[LDA] intermetallic ScPt₂Ga (P6₃/mmc): electronic DOS in a window of about ±0.2 eV centered on the Fermi energy = 0.565 states/eV per atom
[TASK] NaLiSe (F-43m): effective mass of electrons = 0.33 m0
[PBEsol] zirconium tantalum aluminum carbide ZrTa₂AlC₂ (P6₃/mmc): incompressibility = 209 GPa
[HSE06] GaPSSe₃ (P1), +1.5% (001) biaxial strain: theoretical Eg = 2.6 eV
[r²SCAN] intermetallic ZnYGaSn (Pmmm) (remark: doubtful): average Fermi velocity = 6.821 10⁵ m/s
[PBEsol] Zr₄InB₂Se (P-6m2): ΔEf = -0.8 eV/atom
[r2SCAN+D3(BJ)] Bi₂Se₂Te (Cm): theoretical Eg = 0.6 eV [experiment: Bi2Se2Te (alloy, R-3m): band gap = 0.25 eV (ARPES at 10-80 K)]
[r²SCAN] intermetallic ZrPd₂Au (I4/mmm), pressure: 20 GPa: volumetric strain = -8.582 %
[G0W0+BSE] Cs₂PbSeSO₈ (R3m): binding energy E_bind of the lowest momentum-direct exciton = 1.404 eV, lowest bright exciton energy = 5.782 eV, refractive index at λ = 589 nm from the Bethe–Salpeter equation = 1.796
[HISS+SOC] intermetallic SrMg₂InSn (I4mm) (remark: without LO-TO splitting): highest Γ-point phonon frequency = 235 cm^-1
[r²SCAN] LiIn₂PS₂ (I-4m2): κl,avg (300 K) = 15.85 W m⁻¹ K⁻¹, κ_lat ⊥ c at 300 K = 20.40 W m⁻¹ K⁻¹, isotopically pure lattice thermal conductivity κ_pure at 300 K, averaged over x, y and z = 15.98 W m⁻¹ K⁻¹
[HSE06] intermetallic ZrTaWMo (Pm): theoretical Eg = 0.0 eV
[r²SCAN] intermetallic Mo₂Fe (P-3m1), pressure: 2.5 GPa: volume = 14 Å3/atom
[MACE-MPA-0 (machine-learned potential)] V2MoRu (P4/mmm): volume = 14 Å3/atom
[MS1] rubidium iridium sulfide RbIrS₂ (P-3m1): mh* (harmonic average over directions) = 0.958 m0
[r2SCAN+D3(BJ)] ordered In₀.₂₅Al₀.₇₅P (P-43m): theoretical direct gap Eg,dir = 2.040 eV
[SevenNet-l3i5 (machine-learned potential)] Y2La2ON3 (Pm): incompressibility = 141 GPa
[r2SCAN0] strontium lead sulfide Sr₃PbS₄ (Pmmm), in the Sr₃PbSe₄ lattice: theoretical Eg = 3.9 eV
[PET-MAD-S 1.6+D3(BJ) (machine-learned potential)] ordered Cd₀.₄Mg₀.₆S₀.₂Te₀.₈ (R3m): incompressibility = 40 GPa
[PBEsol] intermetallic PdAl₂ (Fm-3m), sheared by +4.5% between the [110] and [001] axes: lowest zone-center optical phonon frequency (negative if imaginary) = 235.2 cm^-1
[HSE06] cesium sodium zinc fluoride Cs₂NaZnF₆ (Fm-3m), pressure: 16 GPa: theoretical Eg = 0.0 eV
[PBEsol] ordered Ga₀.₂Al₀.₈N (Imm2) (remark: without LO-TO splitting): highest Γ-point phonon frequency = 777 cm^-1
[PET-OMat-S (machine-learned potential)] LaRhAs (I41md), -0.75% biaxial strain in the (001) plane (remark: without LO-TO splitting): highest Γ-point phonon frequency = 229 cm^-1
[r²SCAN] lutetium scandium oxide LuScO₄ (Cm): ΔEf = -3.2 eV/atom